Crystal; Space group; Functional; Calculated band gap [eV]; observed
Tl2PtSiS4; I4/mcm; r²SCAN+rVV10; 0.51; -
Li2CdSnTe4; I-4; HSE06 hybrid DFT; 1.82; -
SnAsPS; Pmn21; HSE06 hybrid DFT; 0.95; -
Mg3B16; Pm; r2SCAN meta-GGA; 0.00; -
CuLaOS; P4/nmm; HSE06 hybrid DFT; 2.89; band gap 3.14 eV (tetragonal layered CuLaOS-type, powder, optical absorption edge)
NbOF3; Fmmm; HSE06 hybrid DFT; 4.69; -
PtRa4Se3; Pm-3m; r²SCAN+rVV10; 2.25; -
InNbS2; P-6m2; optB86b-vdW; 0.00; -
RhSbAs; P21/c; HSE06 hybrid DFT; 0.60; band gap 0.4 eV (ceramic, 300 to 500 K, thermal gap, approximate, resistivity vs temperature)
Th2N2Te; P-3m1; r2SCAN meta-GGA; 1.04; -
ZnCsSb2; P21/c; r2SCAN meta-GGA; 0.86; -
Rb2SiO3; Cmcm; HSE06 hybrid DFT; 5.30; -